## monoclinic GeO₂ (space group Cc)
GGA-PBEsol results
remark: without LO-TO splitting
maximum zone-center phonon frequency (no LO-TO splitting): 963 1/cm
measured: GeO2 (rutile-type, P42/mnm): highest zone-centre phonon = 873 cm⁻¹ (300 K, micro-Raman spectroscopy)